Simulation summary

| compound | symmetry | system | method | result | observed |
|---|---|---|---|---|---|
| gallium monoarsenide | - | +4.5% biaxial strain parallel to (001) | PBEsol | Hill shear modulus 39.26 GPa; Young's modulus E in the Hill approximation 95.39 GPa; E$_{strained}$ − E$_{unstrained}$ 27.82 meV atom⁻¹; ν$_H$ 0.215; longitudinal sound speed in the polycrystalline material 4.621 km/s; polycrystalline transverse sound velocity 2.784 km/s | unstrained GaAs (F-43m): shear modulus = 47 GPa (polycrystal, 298 K), Young's modulus = 119 GPa (single crystal), Poisson's ratio = 0.23, longitudinal speed of sound = 5.24 km/s, transverse speed of sound = 3.35 km/s (300 K) |
| rock-salt KCl | Fm-3m | - | PBEsol | Hill shear modulus 10.01 GPa; Young's modulus E in the Hill approximation 25.48 GPa; elastic stiffness coefficient c$_{11}$ 43.69 GPa; elastic stiffness coefficient c$_{12}$ 6.14 GPa; elastic stiffness coefficient c$_{44}$ 6.39 GPa; largest normal-mode wavenumber at the simulation cell's Brillouin-zone center 149.1 cm⁻¹ | shear modulus = 10 GPa (cubic, 293 K, polycrystal average from single-crystal data), Young's modulus = 24 GPa (298 K, forged single crystal), C11 = 39.8 GPa (rock-salt, single crystal, 293 K), C12 = 6.6 GPa (single crystal, 300 K), C44 = 6.2 GPa (rock-salt, single crystal, 293 K) |
| CsCl-type TaMo | - | - | PET-OMAD-S (machine-learned potential) | Hill shear modulus 53.22 GPa; Young's modulus E in the Hill approximation 147.5 GPa; largest normal-mode wavenumber at the simulation cell's Brillouin-zone center 226.4 cm⁻¹; mixing energy relative to Mo and Ta in the Im$\bar{3}$m structure -171.0 meV atom⁻¹; ν$_H$ 0.386; longitudinal sound speed in the polycrystalline material 4.503 km/s | - |
| LiC (lithium carbide) | Immm, no. 71 | +0.8% biaxial strain parallel to (001) | PBEsol | Hill shear modulus 29.27 GPa; Young's modulus E in the Hill approximation 71.22 GPa; E$_{strained}$ − E$_{unstrained}$ 0.488 meV atom⁻¹; average in-plane stress (tensile positive) 0.996 GPa; ν$_H$ 0.217 | - |
| iron pyrite (ferrous disulfide) | - | at p = 20 GPa | PBEsol | Hill shear modulus 187.0 GPa; Young's modulus E in the Hill approximation 456.8 GPa; elastic stiffness coefficient c$_{11}$ 616.9 GPa; elastic stiffness coefficient c$_{12}$ 101.2 GPa; elastic stiffness coefficient c$_{44}$ 150.5 GPa | FeS2 (Pa-3) at ambient pressure: C12 = 31 GPa (single crystal, ultrasonic); FeS2 (pyrite, Pa-3) at ambient pressure: shear modulus = 125.8 GPa (isotropic mean value for mineral), Young's modulus = 286.8 GPa (298 K, average value), C11 = 362 GPa (single crystal), C44 = 105.2 GPa (single crystal, 298 K) |
| InAlO$_3$ (indium aluminum oxide) | R3m, no. 160 | +1.2% biaxial strain parallel to (0001) | PBEsol | Hill shear modulus 85.87 GPa; Young's modulus E in the Hill approximation 223.2 GPa; elastic stiffness coefficient c$_{11}$ 283.4 GPa; elastic stiffness coefficient c$_{12}$ 141.1 GPa; elastic stiffness coefficient c$_{13}$ 129.1 GPa | - |
| wurtzite zinc monosulfide | P6$_3$mc, no. 186 | initialized in the wurtzite phase | PBEsol | Hill shear modulus 33.78 GPa; Young's modulus E in the Hill approximation 88.66 GPa; energy difference ΔE with respect to the zincblende phase 2.74 meV atom⁻¹; ν$_H$ 0.312; longitudinal sound speed in the polycrystalline material 5.426 km/s | shear modulus = 33.3 GPa (single crystal), Young's modulus = 87.3 GPa (single crystal), Poisson's ratio = 0.31 (single crystal); ZnS (sphalerite, F-43m): longitudinal speed of sound = 5.31 km/s |
| NaYSe2 | R-3m | - | LDA | Hill shear modulus 28.89 GPa; Young's modulus E in the Hill approximation 71.56 GPa; elastic stiffness coefficient c$_{11}$ 99.54 GPa; elastic stiffness coefficient c$_{12}$ 26.57 GPa; elastic stiffness coefficient c$_{13}$ 26.07 GPa | - |
| HfWCN | P3m1, no. 156 | - | PET-OMAD-S (machine-learned potential) | Hill shear modulus 172.4 GPa; Young's modulus E in the Hill approximation 430.6 GPa; elastic stiffness coefficient c$_{11}$ 523.8 GPa; elastic stiffness coefficient c$_{12}$ 140.4 GPa; elastic stiffness coefficient c$_{13}$ 154.6 GPa; elastic stiffness coefficient c$_{33}$ 639.7 GPa | - |
| LiBGeSe$_4$ | I$\bar{4}$, no. 82 | - | PBEsol | Hill shear modulus 17.28 GPa; Young's modulus E in the Hill approximation 44.54 GPa; elastic stiffness coefficient c$_{11}$ 58.27 GPa; elastic stiffness coefficient c$_{12}$ 12.70 GPa; elastic stiffness coefficient c$_{13}$ 31.73 GPa | - |
| ordered Na$_{0.25}$Li$_{0.75}$I | Pm$\bar{3}$m, no. 221 | - | PBE+D3 | Hill shear modulus 15.11 GPa; Young's modulus E in the Hill approximation 37.20 GPa; largest normal-mode wavenumber at the simulation cell's Brillouin-zone center 195.5 cm⁻¹; mixing enthalpy with respect to Fm$\bar{3}$m NaI and Fm$\bar{3}$m LiI 18.68 meV atom⁻¹; ν$_H$ 0.231; longitudinal sound speed in the polycrystalline material 3.265 km/s | - |
| HfAu$_2$Al intermetallic | Fm$\bar{3}$m, no. 225 | - | PET-OMAD-S (machine-learned potential) | Hill shear modulus 20.59 GPa; Young's modulus E in the Hill approximation 58.97 GPa; elastic stiffness coefficient c$_{11}$ 158.7 GPa; elastic stiffness coefficient c$_{12}$ 138.7 GPa; elastic stiffness coefficient c$_{44}$ 33.23 GPa; ν$_H$ 0.432 | - |
| YAuO$_2$ (yttrium gold oxide) | P6$_3$/mmc, no. 194 | - | PET-OMAD-S (machine-learned potential) | Hill shear modulus 53.02 GPa; Young's modulus E in the Hill approximation 138.8 GPa; elastic stiffness coefficient c$_{11}$ 182.7 GPa; elastic stiffness coefficient c$_{12}$ 51.94 GPa; elastic stiffness coefficient c$_{13}$ 96.07 GPa; elastic stiffness coefficient c$_{33}$ 285.5 GPa | - |
| defect chalcopyrite cadmium gallium telluride | - | - | PBEsol | Hill shear modulus 17.48 GPa; Young's modulus E in the Hill approximation 44.05 GPa; elastic stiffness coefficient c$_{11}$ 44.71 GPa; elastic stiffness coefficient c$_{12}$ 19.04 GPa; elastic stiffness coefficient c$_{13}$ 25.56 GPa; elastic stiffness coefficient c$_{33}$ 47.37 GPa | - |
| Cs2ClF | P4/mmm | - | PBEsol | Hill shear modulus 7.89 GPa; Young's modulus E in the Hill approximation 20.58 GPa; largest normal-mode wavenumber at the simulation cell's Brillouin-zone center 149.6 cm⁻¹; ν$_H$ 0.303; longitudinal sound speed in the polycrystalline material 2.720 km/s; polycrystalline transverse sound velocity 1.445 km/s | - |
| Ti3InN4 | Pm-3m | - | PET-OMAD-S (machine-learned potential) | Hill shear modulus 136.9 GPa; Young's modulus E in the Hill approximation 347.2 GPa; largest normal-mode wavenumber at the simulation cell's Brillouin-zone center 643.0 cm⁻¹; mixing enthalpy with respect to Fm$\bar{3}$m TiN and Fm$\bar{3}$m InN 235.2 meV atom⁻¹; ν$_H$ 0.268; longitudinal sound speed in the polycrystalline material 8.216 km/s | - |